First-principles data

## beryllium aluminate in R3m, No. 160
PBE0 results
calculated least direct gap: 9.37 eV
density: 3.73 g/cm³
energy above competing phases: 39 meV/atom
lab value: BeAl2O4 (Pnma): band gap 9.0 eV (approximate value); BeAl2O4 (orthorhombic, Pnma): density 3.65 g/cm³ (298 K)

## YCo4P3 in P4/mmm, No. 123
GGA-PBE results
net magnetic moment: 0.00 μB/atom

## Mn2ReTcO6 in R3, No. 146
r²SCAN results
density: 7.39 g/cm³
energy above competing phases: 95 meV/atom
cohesive energy: 5.44 eV/atom

## ferrous pyrophosphate in Pmn21, No. 31
r2SCAN+U results
largest atomic moment: 3.33 μB
magnetisation: 0.00 T
lead of parallel spins over the best other order: -5 meV per magnetic atom

## Mg3BrCl5 in P63cm, No. 185
r2SCAN+rVV10 results
calculated band gap: 6.06 eV

## TaCoB in Pnma
r²SCAN results
formation energy: -0.57 eV/atom

## RbBaCu2Te4 in P4mm, No. 99
r²SCAN results
net magnetic moment: 0.00 μB/atom

## LaCuCdAs2 in P3m1, No. 156
HSE results
formation energy: -0.83 eV/atom

## SrPa2O6 in Immm, no spin
r²SCAN results
density: 8.78 g/cm³
cohesive energy: 7.34 eV/atom

## CsAuS2 in C2/c, No. 15
r2SCANh results
calculated band gap: 2.46 eV

## LiMgPdAs in P4/nmm, No. 129, NM calculation
r²SCAN results
density: 5.62 g/cm³
cohesive energy: 3.10 eV/atom
states at Fermi level: 0.011 per eV per atom

## NaOH·4H2O in Imm2, No. 44
r2SCAN+rVV10 results
volume: 8.8 Å³/atom

## lithium nickel oxide in C2/c, No. 15
r2SCAN+U results
density: 4.86 g/cm³
lab value: LiNiO2 (R-3m): density 4.8 g/cm³

## Cs2PbHgF6 in Fm-3m, No. 225
HSE results
volume: 21.2 Å³/atom

## ScSn2NbO6 in R3m
r2SCAN+rVV10 results
volume: 13.7 Å³/atom

## titanium tribromide in Pm-3m, No. 221
rev-vdW-DF2 results
volume: 33.2 Å³/atom
lab value: TiBr3 (R-3): volume 28.21 Å³/atom (diffraction)